We ran PET-OMat-S (machine-learned potential) on CuPt-type Ga2AsSb (11-20) (4.2 Å thick) and found that its surface energy σ is 0.4 J/m2.
We ran BLYP on a 2D sheet of Br1 In1 and found that its IP is 5.1 eV.
When Se8 Ti1 Zr3 (Pmm2, No. 25) is calculated with PBE+D3(BJ), the volume per atom is 25 A^3/atom.
We ran r2SCAN meta-GGA on a C_N center (next to 2 Sc and 4 Y) in In1 N5 Sc3 Y1 (I4mm, No. 107) (substitution level 1/25) (remark: doubtful: the moment doesn't fit the electron count, so bands are partly filled on this k-mesh) and found that its total spin moment per cell is 0.556 μ_B and its largest local magnetic moment (spin contribution) is 0.283 μ_B.
We ran r2SCAN meta-GGA on Co3 F8 Li4 O1 (Cm, No. 8) and found that its largest local magnetic moment (spin contribution) is 2.618 μ_B.
When C2 Ge1 Mo1 (P3m1, No. 156) is calculated with DFT (PBEsol), the DOS within ~0.2 eV of E_F is 0.422 states/eV per atom.
When Fe2 Ni3 (Immm, No. 71) is calculated with DFT (PBE), the volume per atom is 11 A^3/atom.
We ran rev-vdW-DF2 on Al3 Ni2 Pt1 (100) (Cmmm, No. 65) (4.1 Å thick) (remark: doubtful: it includes the strain energy of another functional's geometry) and found that its surface energy σ is 1.7 J/m2.
We ran WC on zinc-blende SiGe (110) (H-terminated 5.9 Å slab) and found that its IP is 4.4 eV.
When the (11-20) surface of wurtzite CdSe (P63mc) (4.3 Å film) is calculated with revTPSS (remark: doubtful: it includes the strain energy of another functional's geometry), the surface energy σ is 0.2 J/m2.
In experiments on bulk In (I4/mmm), the band gap is 0 eV (a metal, no gap). We ran PW91 on face-centered tetragonal In (001) (4.6 Å thick) and found that its calculated band gap is 0.0 eV.
When Al5 W1 (10-10) (P6322, No. 182) (8.4 Å thick) is calculated with DFT-LDA, the surface energy σ is 2.3 J/m2.